## Zr2Ga (I4/mcm, no. 140)
LAK results
atomic volume: 21 Å³ per atom
experimental value: volume = 20.39 Å³/atom (diffraction)

## KInSe2 (C2/c)
optB88-vdW results
atomic volume: 32 Å³ per atom
experimental value: volume = 31.17 Å³/atom (diffraction)

## rock-salt strontium oxide (Fm-3m, no. 225)
r2SCAN results
atomic volume: 17 Å³ per atom
experimental value: volume = 14.99 Å³/atom (diffraction)

## lead fluoride (Fm-3m, no. 225)
RPBE results
atomic volume: 19 Å³ per atom
experimental value: volume = 17.38 Å³/atom (diffraction)

## cubic elpasolite Cs2KMnF6
rVV10 results
atomic volume: 18 Å³ per atom

## demicheleite-(I) (bismuth sulfoiodide)
PBE results
remark: it relaxed far from the starting structure
atomic volume: 35 Å³ per atom
experimental value: volume = 29.62 Å³/atom (diffraction)

## zirconium tin carbide MAX phase
LAK results
atomic volume: 19 Å³ per atom

## orthorhombic lanthanum rhodate
HSE06 results
atomic volume: 12 Å³ per atom
experimental value: volume = 12.43 Å³/atom (294 K, diffraction)

## tetragonal Na3PS4 (P-421c)
r2SCAN+D3 results
atomic volume: 21 Å³ per atom
experimental value: volume = 21.44 Å³/atom (300 K, diffraction)

## Pd3Si (Pnma, no. 62)
SCAN results
atomic volume: 14 Å³ per atom

## Sr2AlNbO6 (Fm-3m)
HSEsol results
atomic volume: 11 Å³ per atom

## Ba2V4Te3O18 (C2/c)
HSEsol results
atomic volume: 15 Å³ per atom
experimental value: volume = 15.09 Å³/atom (293 K, diffraction)

## orthorhombic SiS2 (Ibam)
B3LYP results
remark: it relaxed far from the starting structure
atomic volume: 76 Å³ per atom
experimental value: volume = 24.96 Å³/atom (diffraction)

## alpha-copper(I) thiocyanate
BEEF-vdW results
atomic volume: 17 Å³ per atom
experimental value: volume = 16.53 Å³/atom (diffraction)

## zircon-type ZrSiO4
B3LYP results
atomic volume: 11 Å³ per atom
experimental value: volume = 10.90 Å³/atom (diffraction)

## α-calcium fluoride
BEEF-vdW results
atomic volume: 14 Å³ per atom
experimental value: volume = 13.59 Å³/atom (298 K, diffraction)

## YbCl2 (Pbca)
optB88-vdW results
atomic volume: 25 Å³ per atom
experimental value: volume = 25.61 Å³/atom (diffraction)

## molybdenum
vdW-DF-cx results
atomic volume: 15 Å³ per atom
experimental value: volume = 15.57 Å³/atom (diffraction)

## NiWO4 (P2/c)
PET-OMATPES (a learned potential that was trained on r2SCAN), at its own relaxed structure and not DFT's results
atomic volume: 11 Å³ per atom
experimental value: volume = 10.65 Å³/atom (diffraction)

## Tl3TaS4 (I-43m, no. 217)
r2SCAN-L results
atomic volume: 29 Å³ per atom
experimental value: volume = 28.20 Å³/atom (diffraction)

## cotunnite (lead chloride)
PET-OMat (a learned potential that was trained on PBE), at its own relaxed structure and not DFT's results
atomic volume: 28 Å³ per atom
experimental value: volume = 25.91 Å³/atom (diffraction)

## green phase Er211
B3LYP results
atomic volume: 14 Å³ per atom
experimental value: volume = 13.53 Å³/atom (diffraction)

## Cr5B3 (I4/mcm, no. 140)
r2SCAN results
atomic volume: 9 Å³ per atom
experimental value: volume = 9.91 Å³/atom (diffraction)

## monoclinic copper germanium sulfide (Cc, no. 9)
r2SCAN+D4 results
atomic volume: 18 Å³ per atom